Task: estimate the DFT-HSE06 result for hexagonal YbPdPb(10-10) in P-62m, hexagonal (6.8 Å thick) (remark: doubtful).
Answer: DOS near E$_F$ (about ±0.2 eV) 0.492 states/eV per atom

Task: estimate the DFT-r2SCAN result for monoclinic CoCr$_2$Te$_4$(001) in C2/m, monoclinic (11.6 Å thick).
Answer: work function φ 4.9 eV

Task: estimate the DFT-r2SCAN result for cubic Sn$_3$CdS$_4$ in Pm-3m, cubic.
Answer: a-axis lattice constant 5.722 Å, crystallographic density D$_x$ 5.291 g/cm³, nearest-neighbor distance averaged over all atoms 2.861 Å and average bond length from Sn to its 6 closest atoms 2.861 Å

Q: What does DFT-r2SCAN give for tetragonal Ta$_8$Pd(100) in I4/mmm, tetragonal (9.6 Å thick)?
A: The DOS near E$_F$ (about ±0.2 eV) is 0.987 states/eV per atom.

Q: What does r2SCAN+rVV10+SOC give for orthorhombic Sn$_5$PbSiO$_8$ in Imm2, orthorhombic (two solute atoms far from each other) (remark: doubtful: it includes the strain energy of another functional's geometry)?
A: The pair interaction energy (negative = attractive) is -0.085 eV.

Q: What does DFT-HSE06 give for tetragonal HfPd$_2$Ag(110) in P4/mmm, tetragonal (9.6 Å thick)?
A: The work function φ is 4.3 eV.

Task: estimate the BEEF-vdW result for rhombohedral Cu$_6$Zn(10-11) in R-3, rhombohedral (12.7 Å thick).
Answer: work function φ 4.5 eV

Q: What does PBEsol+DMFT give for monoclinic Ti$_3$MoC$_2$N$_2$ in C2, monoclinic?
A: The computed VBM–CBM gap is 0.0 eV.

Q: What does OFR2 give for hexagonal Co$_3$Si in P6$_3$/mmc, hexagonal (remark: doubtful: a missing or small moment may come from starting with too little spin, or none)?
A: The DOS near E$_F$ (about ±0.4 eV) is 1.215 states/eV per atom.

Task: estimate the DFT-r2SCAN result for a neutral Fe-on-Al antisite (FeAl) in tetragonal FeAlO$_4$ in I4$_1$md, tetragonal (relative to the pure elements, supercell of 36 atoms) (remark: not the ground state).
Answer: E$_{form}$ 4.2 eV

Task: estimate the DFT-r2SCAN result for monoclinic CaZnAs in C2/m, monoclinic.
Answer: minimum interatomic distance 2.536 Å

Task: estimate the DFT (LDA) result for Nb substituting for Co in CsCl-type CoSi in Pm-3m (12.5% Nb).
Answer: DOS near E$_F$ (about ±0.4 eV) 0.779 states/eV per atom

Q: What does HISS give for VMoO5 in P4/n?
A: The computed energy separation between the highest filled and lowest empty states is 3.655 eV and the largest local magnetic moment (spin contribution) is 0.786 Bohr magnetons.
In the lab, it shows an ordered moment of 0.41 μB (for V, 2 K, neutron powder diffraction).

Task: estimate the SevenNet-0 (machine-learned potential) result for a neutral Ga vacancy (VGa) (site 2 of 3) in tetragonal La$_2$Cu$_3$Ga$_4$Al in P-4m2, tetragonal (relative to the pure elements, supercell of 30 atoms).
Answer: E$_{form}$ 1.7 eV

Task: estimate the RS-DDH result for trigonal zirconium(IV) molybdate in P-3m1, trigonal.
Answer: computed max. energy gap near E$_F$ 5.288 eV and computed energy separation between the highest filled and lowest empty states 5.288 eV

Task: estimate the r2SCAN+rVV10 result for tetragonal Pd$_7$GaAs$_2$ in I4/mmm, tetragonal.
Answer: DOS near E$_F$ (about ±0.4 eV) 0.356 states/eV per atom

Task: estimate the DFT-r2SCAN result for monoclinic Pt$_3$AgCu$_8$ in C2/m, monoclinic.
Answer: volume per atom 13 Å3/atom

Task: estimate the DFT-r2SCAN result for a neutral La vacancy (VLa) in tetragonal LaY$_2$AlC in P4/mmm, tetragonal (calculated in a cell of 40 atoms).
Answer: DOS near E$_F$ (about ±0.4 eV) 0.628 states/eV per atom

Task: estimate the DFT (LDA) result for Zr2Sn4S5ClSe6 in P3m1 (middle pair).
Answer: computed energy separation between the highest filled and lowest empty states 0.000 eV

Q: What does DFT-PBEsol give for As substituting for Cu (site 1 of 2) in Sr2Cu3O5 in Cmmm (1 in 12)?
A: The DOS near E$_F$ (about ±0.4 eV) is 0.220 states/eV per atom.

Q: What does DFT-r2SCAN give for orthorhombic Ag$_2$SiTe$_3$(010) in Cmc2$_1$, orthorhombic (11.4 Å thick)?
A: The ionization energy is 5.2 eV.

Task: estimate the r2SCAN+SOC result for tetragonal Ag$_8$Al(001) in I4/mmm, tetragonal (6.1 Å thick) (remark: doubtful: it includes the strain energy of another functional's geometry).
Answer: specific surface energy 1.0 J m-2

Task: estimate the DFT-PBEsol result for monoclinic ZrTi$_2$Pd$_3$GeSi$_2$ in Cm, monoclinic.
Answer: volume per atom 17 Å3/atom

Task: estimate the DFT-r2SCAN result for a Bi_{Mg}⁰ center (9-fold site) in Mg₆IrBi₂ in P31m (27-atom cell, chemical potentials of the pure elements) (remark: doubtful: it includes the strain energy of another functional's geometry).
Answer: E$_{form}$ 0.8 eV

Task: estimate the SevenNet-l3i5 (machine-learned potential) result for Sb at the P position (SbP) in tetragonal Cu$_2$PS$_4$ in I-42m, tetragonal (1 in every 8 substituted).
Answer: substitution energy 1.0 eV

Q: What does DFT-HSE06 give for Ta2Ti3WMo10 in Pmmm?
A: The DOS near E$_F$ (about ±0.4 eV) is 0.714 states/eV per atom.

Task: estimate the DFT-HSE06 result for hexagonal LaPdSi(11-20) in P6$_3$/mmc, hexagonal (6.3 Å thick) (remark: doubtful: it includes the strain energy of another functional's geometry).
Answer: specific surface energy 1.3 J m-2

Q: What does DFT-PBEsol give for a neutral Pd vacancy (VPd) (next to 9 Pd and 3 Zn) in hexagonal Pd$_5$Zn in P-62m, hexagonal (supercell size: 36 atoms, chemical potential limit: Pd-rich)?
A: The E$_{form}$ is 1.1 eV.

Q: What does DFT (LDA) give for tetragonal Mo$_5$Ir$_4$Ni in P4/mmm, tetragonal?
A: The DOS near E$_F$ (about ±0.2 eV) is 0.662 states/eV per atom.

Q: What does DFT-HSE06 give for rhombohedral BaPdNiZn(11-20) in R3m, rhombohedral (8.6 Å thick)?
A: The computed VBM–CBM gap is 0.0 eV.

Task: estimate the r2SCAN+D3(BJ) result for a sheet of BiTeSe4 in P2/m (4 layers).
Answer: energy of cleavage 0.4 J m-2

Task: estimate the DFT-HSE06 result for orthorhombic BaInAs(001) in Pnma, orthorhombic (9.5 Å thick) (remark: doubtful: it includes the strain energy of another functional's geometry).
Answer: specific surface energy 0.5 J m-2